[GGA-PBEsol] Zr10Pb7 in P-31m: formation energy = -0.35 eV/atom
[GGA-PBEsol] YScN2 in Imma: formation energy = -1.92 eV/atom
[GGA-PBEsol] Ga2Al2N3As in Pm: formation energy = -0.58 eV/atom
[GGA-PBEsol] Cu2NiSn in Fm-3m (remark: doubtful: it includes the strain energy of another functional's geometry): formation energy = 0.02 eV/atom; vs lab value: Cu2NiSn (alloy, Fm-3m): formation enthalpy -0.1461 eV/atom (298 K, tin solution drop calorimetry)
[GGA-PBE] CoRuSn4 in P4/mmm (remark: doubtful: it includes the strain energy of another functional's geometry): formation energy = -0.01 eV/atom
[PBE+U] AgFeTaO4 in P4322: formation energy = -2.13 eV/atom
[PET-MAD-S 1.6 (machine-learned potential)] palladium disulfide (PdS2) in Pbca (remark: doubtful: it includes the strain energy of another functional's geometry): formation energy = -0.37 eV/atom; vs lab value: formation enthalpy -18.7 kcal/mol (298 K)
[SevenNet-0 (machine-learned potential)] Sc2AlN3 in P-3m1: formation energy = -1.67 eV/atom